Calculated properties

According to DFT-HSE06, SrBi2TiO6 [R3] (at 6 GPa) has a lattice parameter a of 5.834 Å, a lattice parameter c of 14.21 Å, a mass per unit volume of 7.725 g/cm^3, an average nearest-neighbour interatomic distance of 2.065 Å, a shortest bond length from Bi to its first coordination sphere of 2.197 Å and a first-shell Bi bond distance (max.) of 2.411 Å. According to DFT-r2SCAN, Cu$_2$NiBa [R3m, rhombohedral] (-2% (0001) biaxial strain) has a lattice parameter a of 4.117 Å, a lattice parameter c of 16.28 Å, a mass per unit volume of 6.737 g/cm^3, an average nearest-neighbour interatomic distance of 2.547 Å, a shortest bond length from Ba to its first coordination sphere of 3.007 Å and a first-shell Ba bond distance (max.) of 3.009 Å. According to HSE06+D3, C$_{10}$H$_{10}$Cl$_2$CdN$_6$O$_2$ [P-1, triclinic] (+1.2% (001) biaxial strain) has a lattice parameter a of 3.793 Å, a lattice constant b of 6.562 Å, a lattice parameter c of 14.13 Å, a mass per unit volume of 2.079 g/cm^3, an average nearest-neighbour interatomic distance of 1.278 Å and a shortest bond length from H to its first coordination sphere of 1.008 Å. At the DFT-r2SCAN level, Mn2CoGe [F-43m] shows a lattice parameter a of 5.954 Å, a mass per unit volume of 7.597 g/cm^3 and an average nearest-neighbour interatomic distance of 2.578 Å. As measured, it has a = 5.8 Å (polycrystal, powder XRD). According to DFT-HSE06, InAg$_2$SbSe$_4$ [C2, monoclinic] has a lattice parameter a of 8.778 Å, a lattice constant b of 12.34 Å, a lattice parameter c of 6.208 Å, a mass per unit volume of 5.361 g/cm^3 and an average nearest-neighbour interatomic distance of 2.646 Å. At the rVV10 level, BN [Fmm2, orthorhombic] shows a lattice parameter a of 2.518 Å, a lattice parameter c of 4.355 Å, a mass per unit volume of 2.246 g/cm^3 and an average nearest-neighbour interatomic distance of 1.452 Å. Experiment gives BN (cubic, F-43m) a density of 3.47 g/cm³ (298 K). According to DFT-r2SCAN, V$_4$W [I4/m, tetragonal] (-1% (001) biaxial strain) has a lattice parameter a of 6.684 Å, a lattice parameter c of 3.062 Å, a mass per unit volume of 9.409 g/cm^3, an average nearest-neighbour interatomic distance of 2.593 Å, a shortest bond length from V to its first coordination sphere of 2.586 Å and a first-shell V bond distance (max.) of 3.062 Å. At the DFT-r2SCAN level, CuTiHf [P4/nmm, tetragonal] shows a lattice parameter a of 3.066 Å, a lattice parameter c of 10.73 Å, a mass per unit volume of 9.545 g/cm^3, an average nearest-neighbour interatomic distance of 2.724 Å, a shortest bond length from Hf to its first coordination sphere of 2.860 Å and a first-shell Hf bond distance (max.) of 3.400 Å. At the DFT-PBEsol level, CaLaGdCu6 [P6/mmm] shows a lattice parameter a of 7.313 Å, a lattice parameter c of 7.311 Å, a mass per unit volume of 7.038 g/cm^3 and an average nearest-neighbour interatomic distance of 2.631 Å. At the r²SCAN+D3(BJ) level, ReV$_2$S$_6$ [Cm, monoclinic] (uniaxial strain ε = +1.5% along [010]) shows a lattice parameter a of 5.408 Å, a lattice constant b of 9.543 Å, a lattice parameter c of 6.197 Å, a mass per unit volume of 5.221 g/cm^3, an average nearest-neighbour interatomic distance of 2.336 Å and a shortest bond length from V to its first coordination sphere of 2.330 Å. At the r²SCAN+D3(BJ) level, Nb$_2$PdSe$_6$ [C2/m, monoclinic] (-0.75% (100) biaxial strain) shows a lattice parameter a of 13.42 Å, a lattice constant b of 3.511 Å, a lattice parameter c of 8.549 Å, a mass per unit volume of 6.533 g/cm^3, an average nearest-neighbour interatomic distance of 2.544 Å and a shortest bond length from Nb to its first coordination sphere of 2.575 Å. At the DFT-r2SCAN level, X2-Sc$_2$SiO$_5$ (-0.75% (001) biaxial strain) shows a lattice parameter a of 13.60 Å, a lattice constant b of 6.390 Å, a lattice parameter c of 10.04 Å, a mass per unit volume of 3.509 g/cm^3, an average nearest-neighbour interatomic distance of 1.770 Å and a shortest bond length from O to its first coordination sphere of 1.618 Å. In experiments on unstrained Sc2SiO5 (C2/c), the density is 3.49 g/cm³.